First-principles data

FeSi-type ruthenium monosilicide, (001) in-plane biaxial strain of +1.5%, no out-of-plane cell relaxation; DFT-r2SCAN (remark: without LO-TO splitting); maximum zone-center phonon frequency (no LO-TO splitting): 433 cm-1
BAs (space group P-6m2); rev-vdW-DF2 (remark: without LO-TO splitting); maximum zone-center phonon frequency (no LO-TO splitting): 822 cm-1 [measured: BAs (zinc blende, F-43m): highest zone-centre phonon 697.7 cm⁻¹ (single crystal, Raman spectroscopy)]
Hf3ZrC4 (space group P4/mmm); DFT-PBEsol (remark: without LO-TO splitting); maximum zone-center phonon frequency (no LO-TO splitting): 623 cm-1
Mo3Cr3Ga2 (space group R32); PET-OMat-S (machine-learned potential) (remark: without LO-TO splitting); maximum zone-center phonon frequency (no LO-TO splitting): 264 cm-1
fluorite-type cobalt disilicide (space group Fm-3m), under biaxial strain of +0.8% in the (001) plane; DFT-PBEsol (remark: without LO-TO splitting); maximum zone-center phonon frequency (no LO-TO splitting): 349 cm-1
gray tin (tin), ε_[001] = +0.8%, uniaxial; PET-OMAD-S (machine-learned potential) (remark: without LO-TO splitting); maximum zone-center phonon frequency (no LO-TO splitting): 184 cm-1 [measured: Sn (diamond cubic (alpha-Sn), Fd-3m): highest zone-centre phonon 198 cm⁻¹ (film, 300 K, Raman spectroscopy)]
NaCl-type cesium hydride; PBE+D3(BJ) (remark: without LO-TO splitting); maximum zone-center phonon frequency (no LO-TO splitting): 395 cm-1
Sn2CGe (space group P-4m2); DFT-r2SCAN (remark: without LO-TO splitting); maximum zone-center phonon frequency (no LO-TO splitting): 480 cm-1
Ag5PS4I2 (space group Amm2); revPBE+D3(BJ) (remark: without LO-TO splitting); maximum zone-center phonon frequency (no LO-TO splitting): 517 cm-1
inverse perovskite Sc3InN; PET-OMat-S (machine-learned potential) (remark: without LO-TO splitting); maximum zone-center phonon frequency (no LO-TO splitting): 466 cm-1
Ba2ScTaO6 (space group Pmm2); MACE-MPA-0 (machine-learned potential) (remark: without LO-TO splitting); maximum zone-center phonon frequency (no LO-TO splitting): 734 cm-1
Cs3Cl2Br (space group Immm), -3.6% [100] uniaxial strain, lateral dimensions fixed; DFT-PBEsol (remark: without LO-TO splitting); maximum zone-center phonon frequency (no LO-TO splitting): 129 cm-1